Task: estimate the an estimate of Ce³⁺'s light (r2SCAN+U ΔSCF and a learned potential's force constants) result for elpasolite F6NaRb2Y.
Answer: estimated Stokes shift for trivalent cerium 0.20 eV and estimated spectral width of each of the two luminescence bands of trivalent cerium at 300 K 180 meV

Task: estimate the vdW-DF3-opt2 result for Cl4CsSb in C2/m.
Answer: volume 30.1 Å3/atom

Q: What does DFT-r2SCAN give for a (010)-oriented surface of GeS5Sc5 in C2/m?
A: The r2SCAN molecular adsorption energy of CO2 is -1.06 eV.

Q: What does the study of doping limits (r2SCAN+rVV10, against HSE06's band edges) give for PbS2Tl2 in R-3m?
A: The p-type Fermi level limit above E_v is -0.90 eV and the n-type dopability limit below the conduction-band minimum (CBM) is 0.119 eV.

Q: What does DFT-r2SCAN give for As4Hf3Li in P2/c?
A: The density is 8.87 g/cm³, the energy relative to competing phases is -9 meV per atom, the E_coh is 5.09 eV per atom and the N(E_F) is 0.25 per eV per atom.

Q: What does DFT-r2SCAN give for I3La3P in I4_132?
A: The volume is 35.4 Å3/atom.
In experiments on I3La3P (I4132), the volume is 34.27 Å³/atom (diffraction).

Task: estimate the DFT-r2SCAN result for interstitial B (B_i) in monoclinic cobalt monogermanide.
Answer: binding energy E_b of one inserted B atom -0.91 eV, relaxation volume of one B interstitial 3.8 Å3 and difference in total cell magnetic moment (with minus without one interstitial B atom) 0.00 μ_B

Task: estimate the DFT-r2SCAN result for quaternary Heusler AlCoFeV in F-43m.
Answer: net spin moment 0.00 μB per atom

Q: What does the study of doping limits (r2SCAN, against HSE06's band edges) give for scandium tellurate (Sc2TeO6) in P4_2/mnm?
A: The p-type Fermi level limit above E_v is 1.31 eV.

Q: What does the study of adsorption in HSE06 (starting from r2SCAN+rVV10's structures) give for a (010)-oriented surface of Al2SeTe2 in Cc (slab: large)?
A: The HSE06 adsorption energy of CO is -0.50 eV.

Task: estimate the r2SCAN+rVV10 result for Ni4Sb3Te5 in R3.
Answer: modulus of rigidity 50 GPa and elastic modulus 126 GPa

Task: estimate the r2SCAN+rVV10 result for ordered CuInTe0.5S1.5 in C2.
Answer: modulus of rigidity 25 GPa and elastic modulus 67 GPa

Task: estimate the DFT-r2SCAN result for a (10-13)-oriented surface of Hf2N3Sr in P-3m1.
Answer: specific surface energy 1.24 J/m^2

Q: What does DFT-r2SCAN give for a (21-31)-oriented surface of Ca4O6Ru in R-3c?
A: The specific surface energy is 1.26 J/m^2.

Q: What does RPBE give for a (11-20)-oriented surface of GaNbTi in P6_3/mmc (slab: large)?
A: The RPBE-calculated chlorine adsorption energy ΔE_Cl* is -2.32 eV.

Q: What does DFT-r2SCAN give for a neutral Cu vacancy in LaPd2Cu in I4/mmm (Cu-rich)?
A: The E_f is 0.09 eV.

Q: What does DFT-r2SCAN give for a (332)-oriented surface of NbW8 in I4/mmm?
A: The work function Φ is 4.22 eV.

Q: What does DFT-r2SCAN give for O6Sr5Y in C2/m?
A: The calculated E_gap is 0.00 eV.

Q: What does the study of doping limits (r2SCAN+rVV10, against HSE06's band edges) give for K2MgTe2 in Ibam?
A: The n-type dopability limit below the conduction-band minimum (CBM) is 0.29 eV, the p-type Fermi level limit above E_v is 0.17 eV and the min(n-type doping limit below CBM, p-type doping limit above VBM) is 0.17 eV.

Q: What does r2SCAN+rVV10 give for OTi3 in P-31c?
A: The incompressibility is 170 GPa.

Task: estimate the r2SCAN+rVV10 result for Al2CS in P-4m2.
Answer: volume 15.1 Å3/atom

Task: estimate the BEEF-vdW, on RPBE's structures result for a (105)-oriented surface of Al4Co5Tc in P4/mmm.
Answer: adsorption energy ΔE_O calculated with the BEEF-vdW functional -1.15 eV

Q: What does DFT-r2SCAN give for a (110)-oriented surface of ordered Hf0.5Ti0.5N in P4/mmm?
A: The specific surface energy is 1.56 J/m^2.

Task: estimate the DFT-r2SCAN result for AlOs in Pm-3m.
Answer: density 13.40 g/cm³, E_coh 6.30 eV per atom and N(E_F) 0.619 per eV per atom
When it is measured, the density is 13.288 g/cm³ (X-ray).

Q: What does DFT-r2SCAN give for the (103) surface of ZrMoMn in Imma (remark: on (103), N next to Mn and Zr, H to Mo and Zr)?
A: The final-state energy for NH3 dissociation onto adjacent sites (r2SCAN) is -2.30 eV.

Q: What does G0W0 from r2SCAN (with r2SCAN's spin-orbit coupling added) give for GeSe3Si in C2/m?
A: The calculated min. direct gap (G0W0, incl. SOC) is 1.73 eV and the calculated G0W0+SOC direct–fundamental gap difference is 0.04 eV.

Task: estimate the optB86b-vdW result for Ca4Se3 in Pm-3m.
Answer: net spin moment 0.00 μB per atom

Q: What does DFT-r2SCAN give for the (10-10) surface of Rb3V5O14 in P31m?
A: The specific surface energy is 0.52 J/m^2.

Q: What does DFT-r2SCAN give for Ge4Ni6Y in R-3m?
A: The density is 8.32 g/cm³, the energy relative to competing phases is 141 meV per atom, the E_coh is 4.65 eV per atom and the N(E_F) is 0.73 per eV per atom.

Task: estimate the DFT-HSE06 result for PbTe4Y2 in Pnma.
Answer: calculated E_gap 1.78 eV

Task: estimate the DFT-r2SCAN result for alpha-gadolinium dicarbide.
Answer: elongation ratio of the Wulff shape 1.43, flatness of the equilibrium crystal habit 1, area fraction of the dominant facet family in the Wulff shape 74 %, weighted surface energy of the Wulff shape 0.84 J/m^2, formation energy ΔE_f for a 5 nm crystallite -0.194 eV per atom and particle sphericity from the Wulff construction 0.80

Q: What does DFT-HSE06 give for Nb2O17Zr6 in C2?
A: The calculated E_g^dir is 4.55 eV and the calculated E_g (with SOC) is 4.45 eV.